First-principles data

We ran r2SCANh on In2AlN3 (space group Cmc21) and found that its atomic volume is 13.5 Å^3/atom.

When CuAg2Au3 (space group P4/mmm) is calculated with r2SCAN, the rms Fermi velocity is 12.81 10⁵ m/s.

We ran phonons at Γ and the response to a field (r2SCAN+rVV10) on triclinic Zn8Bi3Sb13 (space group No. 1) (temperature: 600, bands: hse06, carriers: electrons, doping: 19) and found that its low-frequency dielectric constant used as input to AMSET is 14.7 and its effective PO phonon energy ħω_PO is 17 meV.

We ran r2SCAN on rhombohedral Pa2TlC (space group No. 166) and found that its B0 is 86 GPa.

We ran r2SCAN+rVV10 on cubic Ba2HgGe (space group No. 225) and found that its ΔHf is -0.66 eV/atom.

When orthorhombic Li2PdH4 (space group No. 64) is calculated with r2SCAN, the ΔHf is -0.33 eV/atom.

When triclinic CsInHf7O16 (space group No. 1) is calculated with r2SCAN, the magnetic moment is 0.00 μB/atom.

When PbMnVO5 (space group Pbam) is calculated with r2SCAN, the volumetric mass density is 6.56 g/cm^3, the E_compound − E_competing phases is 47 meV atom⁻¹ and the crystal binding energy relative to isolated atoms is 5.23 eV/atom.

When Cs2BaW2O8 (space group R-3m) is calculated with r2SCAN, the ΔHf is -2.60 eV/atom.

When D022 VPt3 (space group No. 139) is calculated with r2SCAN, the highest magnetic moment on any atom is 1.37 Bohr magnetons, the μ0M is 0.00 T, the abs(P(EF)) is 0.00 % and the magnetic energy difference ΔE = E_other − EFM (lowest-energy other order) is -21.1 meV per magnetic atom. As measured, it has a saturation moment per atom of 0.025 μB (4.2 K, high-field magnetization to 150 kOe). As measured, VPt3 (phase not stated) has an ordered moment of 1 μB (for V, 1.7 K, atomically ordered).

When rhombohedral KMoO2 (space group No. 166) is calculated with r2SCAN+U, the magnetic moment is 0.00 μB/atom.

When the (001) surface of LiGa3As2Se2 (space group P-4m2) is calculated with r2SCAN+rVV10 (remark: may be polar), the E_surf is 1.05 J m⁻².

When SrErS2 (space group R-3m) is calculated with r2SCAN with the coupling to phonons, the Sommerfeld constant γ from r2SCAN is 4.12 mJ/(mol K²).

We ran r2SCAN+rVV10, from the optical spectrum on tetragonal ThOBr (space group No. 129) and found that its intraband plasma energy ħω_p is 2.29 eV.

When CaMoO4 (space group I41/amd) is calculated with HSE06, of the electrons alone, at long wavelengths, the Δn is 0.076 and the real part of the refractive index is 1.748. In the lab, CaMoO4 (powellite, I41/a) shows a size of the birefringence of 0.011 (at 589 nm). In the lab, CaMoO4 (powellite, tetragonal, I41/a) shows a refractive index of 1.974 (at 589 nm).

When orthorhombic Mg3TiSn2N6 (space group No. 26) is calculated with r2SCAN, the B0 is 139 GPa.

We ran phonons alone in r2SCAN, at 300 K on Dy2InGe2 (space group P4/mbm) and found that its electron mean free path λ at 300 K (r2SCAN) is 4.3 nm.

We ran r2SCAN on triclinic YScTe2SeS (space group No. 1) and found that its G-modulus is 26 GPa and its Young's modulus E is 66 GPa.

When monoclinic cupric oxide (space group No. 15) is calculated with r2SCAN+U, the highest magnetic moment on any atom is 0.64 Bohr magnetons, the μ0M is 0.00 T and the magnetic energy difference ΔE = E_other − EFM (lowest-energy other order) is -35 meV per magnetic atom. Measurements on it find an ordered moment of 0.6 μB (monoclinic, for Cu).

We ran r2SCAN on Sc5GeSe5 (space group C2/m) and found that its magnetic moment is 0.00 μB/atom.

When orthorhombic calcium stannate (space group No. 62) is calculated with HSE06, the calculated bandgap energy is 4.19 eV. In experiments on it, the optical gap is 4.44 eV (perovskite).

When the (001) surface plane of monoclinic MnRh2O4 (space group No. 10) is calculated with r2SCAN+U (remark: may be polar), the E_surf is 1.36 J m⁻².

When SnP2Se3S3 (space group R3) is calculated with G₀W₀@r2SCAN, the onset energy of fast electron-initiated impact ionization (G0W0) is 4.9 eV, the calculated Eg (G0W0, as used in the ionization rates) is 1.72 eV, the onset energy of fast impact ionization for holes (G0W0) is 3.4 eV and the hot-electron lifetime 15 eV above the conduction band edge (G0W0) is 0.63 fs.

When Lu2HfN3 (space group P-3m1) (spin-orbit: if heavy) is calculated with the Boltzmann equation for a metal (r2SCAN, scaled by Ziman's formula, with PBEsol's spin-orbit correction), the Ziman resistivity ρe-ph at T = 77 K (r²SCAN plus SOC correction, if any) is 1.48 micro-ohm cm.

We ran r2SCAN+rVV10 on orthorhombic CsRb2TaTe4 (space group No. 62) (temperature: 300) and found that its lattice thermal conductivity along the most conductive direction at 300 K (BTE, r2SCAN) is 0.26 W/(m·K), its mean κ_lat at 300 K with no phonon–isotope scattering (r2SCAN phonon BTE) is 0.25 W/(m·K), its τ_4ph⁻¹/τ_tot⁻¹ for heat-carrying modes (r2SCAN-BTE, T = 300 K) is 14.9 %, its phonon MFP at 50% of cumulative κL at 300 K from the Boltzmann transport equation with r2SCAN is 11.0 nm, its κL along a at 300 K (BTE, r2SCAN) is 0.26 W/(m·K) and its phonon thermal conductivity along b at 300 K from r²SCAN Boltzmann transport calculations is 0.25 W/(m·K).

When rhombohedral Sc3BN (space group No. 166) is calculated with r2SCAN, the ΔHf is -1.11 eV/atom.

We ran r2SCAN on monoclinic Fe2GaAs2 (space group No. 6) and found that its G-modulus is 29 GPa and its Young's modulus E is 75 GPa.

We ran r2SCAN on tetragonal Ag2ZnSiTe4 (space group No. 82) (temperature: 300) and found that its c-axis lattice thermal conductivity at 300 K from the Boltzmann transport equation with r2SCAN is 1.22 W/(m·K).

We ran HSE06 on cubic silicon monotelluride (space group No. 198) and found that its calculated bandgap energy is 0.46 eV. As measured, SiTe (amorphous) has an optical gap of 1.24 eV (mobility edge to mobility edge transition, pump-probe reflectivity).

We ran r2SCAN+rVV10 on the (011) surface plane of orthorhombic K2PdPoSe (space group No. 44) (remark: may be polar) and found that its E_surf is 0.33 J m⁻².

We ran r2SCAN+rVV10 on rhombohedral BiSb3Te6 (space group No. 166) (temperature: 300) and found that its lattice thermal conductivity along the most conductive direction at 300 K (BTE, r2SCAN) is 1.63 W/(m·K), its mean κ_lat at 300 K with no phonon–isotope scattering (r2SCAN phonon BTE) is 1.29 W/(m·K), its τ_4ph⁻¹/τ_tot⁻¹ for heat-carrying modes (r2SCAN-BTE, T = 300 K) is 7.1 %, its phonon MFP at 50% of cumulative κL at 300 K from the Boltzmann transport equation with r2SCAN is 30.6 nm, its κL along a at 300 K (BTE, r2SCAN) is 1.63 W/(m·K) and its phonon thermal conductivity along b at 300 K from r²SCAN Boltzmann transport calculations is 1.63 W/(m·K). Measurements on BiSb3Te6 (R-3m) find a thermal conductivity of 1.4 W/(m K) (single crystal, 3.5e+19 carriers per cm³, in the basal plane, 300 K, p-type).

When the (210) surface of alpha-ZrSi (space group Pnma) is calculated with r2SCAN, the E_surf is 1.57 J m⁻².